First-principles data

Task: estimate the BLYP result for Ga₄NP₃ [R3m] (remark: doubtful: it includes the strain energy of another functional's geometry).
Answer: formation enthalpy -0.3 eV/atom

Q: What does r²SCAN give for LuRh3C [Pm-3m]?
A: The mean atomic volume is 14 Å^3/atom.

Q: What does r2SCAN+D3(BJ) give for PbFCl-type CaHBr (+2% biaxial strain in the (001) plane, other dimensions held)?
A: The lowest Γ-point phonon frequency excluding acoustic modes (imaginary reported as negative) is 78.96 cm-1.

Q: What does PBE give for PbLi₂Si [P6₃/mmc] (at 2 GPa)?
A: The mean atomic volume is 21 Å^3/atom.

Task: estimate the PBEsol result for ZnSnO₂ [P4/nmm].
Answer: electron effective mass 0.38 m0

Task: estimate the PBE result for PbCs₂O₃ [Cmcm].
Answer: mean atomic volume 24 Å^3/atom

Q: What does HSE06@PBE give for SnCdCs₂Br₅Cl [Amm2] (at 6 GPa)?
A: The theoretical energy band gap is 0.6 eV.

Q: What does PBE give for Sn2Cu [I4/mmm]?
A: The mean atomic volume is 22 Å^3/atom.

Q: What does HSE06@PBE give for PtHfS₄ [P2/m] (+1.5% biaxial strain in the (100) plane)?
A: The theoretical energy band gap is 1.4 eV.

Q: What does revTPSS give for ordered TiNbSi₁.₂₅Ge₀.₇₅ [Pm] (+1.5% uniaxial strain along [100], other dimensions held)?
A: The theoretical energy band gap is 0.0 eV.

Q: What does LDA give for ordered GaP₀.₂₅As₀.₂₅Sb₀.₅ [P1] (P1 order with 54% unlike pairs)?
A: The mean atomic volume is 24 Å^3/atom.

Q: What does LAK give for trigonal Mg₃As₂?
A: The mean atomic volume is 21 Å^3/atom.
As measured, Mg3As2 (Pn-3m) has a volume of 22.70 Å³/atom (diffraction).